DFT results

[r2SCAN] full-Heusler Co₂CrGa: volume = 11.4 Å³ per atom; vs measured: volume 12.23 Å³/atom (diffraction)
[PBEsol] Li2AgIn (space group F-43m): volume = 17.0 Å³ per atom; vs measured: volume 17.74 Å³/atom (diffraction)
[r2SCAN] Bi₂O₂Se (bismuth oxyselenide) (space group I4/mmm): volume = 18.6 Å³ per atom; vs measured: volume 18.49 Å³/atom (diffraction)
[PBE] Ge₃SiO₈ (space group Cmmm), +0.5% biaxial strain parallel to (100): volume = 9.4 Å³ per atom
[MACE-MPA-0 (machine-learned potential)] LiZnC12 (space group P6/mmm), +1.6% biaxial strain in the (11-20) plane (remark: doubtful: it relaxed to a cell whose proportions differ from the given one's by over 8%): volume = 12.3 Å³ per atom
[PBEsol] LaScAl₂O₆ (space group Imm2), +4.5% biaxial strain parallel to (010): volume = 10.8 Å³ per atom
[bond-order (force field)] Cd₃SeTe₂ (space group I4̄m2), +0.8% biaxial strain parallel to (001): volume = 31.9 Å³ per atom
[PBEsol] Hg₅S₃Se₂ (space group R3m), -1% biaxial strain parallel to (0001): volume = 26.5 Å³ per atom
[PBEsol] SrTi₂SnO₆ (space group P4/mmm): volume = 11.8 Å³ per atom
[PBE] InGa₂AlS₆ (space group Cm): volume = 22.2 Å³ per atom
[r2SCAN+D3(BJ)-ATM] WSiGe (space group P3₂12): volume = 14.1 Å³ per atom
[LDA] NaBaZrTaO₆ (space group F4̄3m): volume = 13.3 Å³ per atom
[SevenNet-l3i5 (machine-learned potential)] ZrVC2 (space group P4/mmm): volume = 11.3 Å³ per atom
[EAM (force field)] AlCoPtNi (space group Pmmm), +1% axial strain in the [001] direction: volume = 13.0 Å³ per atom
[PET-MAD-S 1.6 (machine-learned potential)] Ga₃P₂N (space group Cc): volume = 16.8 Å³ per atom
[LDA] rock-salt indium nitride: volume = 12.1 Å³ per atom; vs measured: InN (P63mc): volume 15.39 Å³/atom (diffraction)
[PBE+D3(BJ)] AgAsBr4 (space group R-3m): volume = 25.8 Å³ per atom
[PBE+D3(BJ)] AlYO₃ (space group P3m1): volume = 12.0 Å³ per atom; vs measured: AlYO3 (P63/mmc): volume 12.34 Å³/atom (diffraction)
[PBEsol] ZrVN₂ (space group P4/mmm): volume = 10.4 Å³ per atom
[PET-MAD-S 1.6+D3(BJ) (machine-learned potential)] W4Se5Te3 (space group P3m1), -0.75% biaxial strain in the (0001) plane: volume = 22.1 Å³ per atom
[PET-OMAD-S (machine-learned potential)] InGaAlAs₃ (space group Imm2): volume = 24.5 Å³ per atom
[LDA] Nb2Mo4IrPt (space group Pm), +1.6% uniaxial strain along [010]: volume = 15.5 Å³ per atom
[r2SCAN] AlTaO₄ (aluminum tantalate) (space group Cmc2₁): volume = 11.9 Å³ per atom; vs measured: AlTaO4 (C2/m): volume 11.73 Å³/atom (diffraction)
[PBE+U] Rb2MnSnO3 (space group Pnma): volume = 24.5 Å³ per atom